Calculated properties

MACE-MPA-0 (machine-learned potential) gives V4MoSi3 in Cmmm (at 2 GPa) (remark: doubtful: it relaxed to a cell whose proportions differ from the given one's by over 8%) a volume of 13.2 Å^3/atom.
r²SCAN predicts that Ag$_{2}$ScAsS$_{4}$ in P2/m has a volume of 19.2 Å^3/atom.
GGA-PBEsol predicts that Sn$_{3}$Ge$_{2}$Si in P3m1 (+0.75% biaxial strain parallel to (0001)) has a volume of 28.4 Å^3/atom.
HSE gives VCrRbCl$_{6}$ in P-31c (+0.5% biaxial strain parallel to (0001)) a volume of 28.7 Å^3/atom.
Measurements on unstrained NbSe2 (P-6m2) find a volume of 22.24 Å³/atom (diffraction). r²SCAN+D3(BJ) predicts that NbSe$_{2}$ (niobium(IV) selenide) in P6$_{3}$mc (uniaxially strained by -0.5% along [11-20]) has a volume of 21.8 Å^3/atom.
GGA-PBEsol predicts that Zr$_{4}$BN$_{3}$ in Pm-3m (external pressure of 8 GPa) has a volume of 11.9 Å^3/atom.
PET-OMat-S (machine-learned potential) predicts that Sc2CoNiZn2 in C2/m has a volume of 15.1 Å^3/atom.
rigid-ion Morse (force field) gives SrCaTi4O10 in P1 (-1% biaxial strain in the (100) plane) a volume of 12.9 Å^3/atom.
GGA-PBEsol gives ordered In$_{0.8}$Al$_{0.2}$As in Cm (+1.5% biaxial strain parallel to (100)) a volume of 27.6 Å^3/atom.
GGA-PBEsol gives VMo$_{3}$WC$_{5}$ in Amm2 (uniaxially strained by +1% along [001]) a volume of 10.0 Å^3/atom.
PBE+U gives TlMn3F7 in Imma a volume of 15.2 Å^3/atom.
HSE predicts that NiPt$_{2}$Si$_{3}$ in R3m (-3% biaxial strain parallel to (11-20)) has a volume of 15.0 Å^3/atom.
r²SCAN gives GaY$_{3}$Mg$_{2}$ in P-3m1 a volume of 25.6 Å^3/atom.
GGA-PBEsol predicts that Fe$_{4}$WCrTi$_{6}$ in I4/mmm has a volume of 13.2 Å^3/atom.
r²SCAN+D3(BJ) predicts that ZrTeFI in R3m (R3m ordering, 55% unlike pairs) has a volume of 25.2 Å^3/atom.
PET-MAD-S 1.6 (machine-learned potential) gives CuGa2PSe2 in I-4m2 a volume of 21.3 Å^3/atom.